Computed values

bcc Nb was studied in GFN1-xTB (tight binding), where its longitudinal acoustic velocity (polycrystalline average) equals 4.249 km s⁻¹, its polycrystalline transverse sound velocity equals 2.039 km s⁻¹ and its Debye temperature ΘD from the average sound velocity equals 255.6 K. When it is measured, the longitudinal speed of sound is 4900 m/s (bcc), the transverse speed of sound is 2090 m/s and the Debye temperature is 275 K (compiled low-temperature limit).

Within SevenNet-l3i5 (machine-learned potential), Ag3SbO3 [I-43m, No. 217] is found to have a longitudinal acoustic velocity (polycrystalline average) of 3.085 km s⁻¹, a polycrystalline transverse sound velocity of 1.089 km s⁻¹ and a Debye temperature ΘD from the average sound velocity of 145.3 K.

Within r2SCAN, cubic GeSe is found to have a longitudinal acoustic velocity (polycrystalline average) of 4.717 km s⁻¹, a polycrystalline transverse sound velocity of 2.907 km s⁻¹ and a Debye temperature ΘD from the average sound velocity of 339.8 K.

CuAu-I ordered InGaAs2 [P-4m2, No. 115] was studied in AM05 (remark: doubtful: the k-mesh, or the interpolation on it, may be too coarse), where its longitudinal acoustic velocity (polycrystalline average) equals 4.317 km s⁻¹, its polycrystalline transverse sound velocity equals 2.401 km s⁻¹ and its Debye temperature ΘD from the average sound velocity equals 268.8 K.

LaBiAl2O6 [Fm-3m] was studied in SevenNet-l3i5 (machine-learned potential), where its longitudinal acoustic velocity (polycrystalline average) equals 6.667 km s⁻¹, its polycrystalline transverse sound velocity equals 3.773 km s⁻¹ and its Debye temperature ΘD from the average sound velocity equals 561.8 K.

Al2AsSb [Cm] (Cm order with 50% unlike pairs) was studied in MACE-MPA-0 (machine-learned potential), where its longitudinal acoustic velocity (polycrystalline average) equals 4.970 km s⁻¹, its polycrystalline transverse sound velocity equals 2.651 km s⁻¹ and its Debye temperature ΘD from the average sound velocity equals 296.3 K.

LiRhAl2 [Fm-3m, No. 225] (using the LiRhGa2 cell parameters) was studied in PET-OMAD-S (machine-learned potential), where its longitudinal acoustic velocity (polycrystalline average) equals 6.086 km s⁻¹, its polycrystalline transverse sound velocity equals 3.296 km s⁻¹ and its Debye temperature ΘD from the average sound velocity equals 461.2 K.

BaTaO3 [Pm-3m, No. 221] was studied in CHGNet 0.3.0 (machine-learned potential), where its longitudinal acoustic velocity (polycrystalline average) equals 4.847 km s⁻¹, its polycrystalline transverse sound velocity equals 2.298 km s⁻¹ and its Debye temperature ΘD from the average sound velocity equals 318.5 K.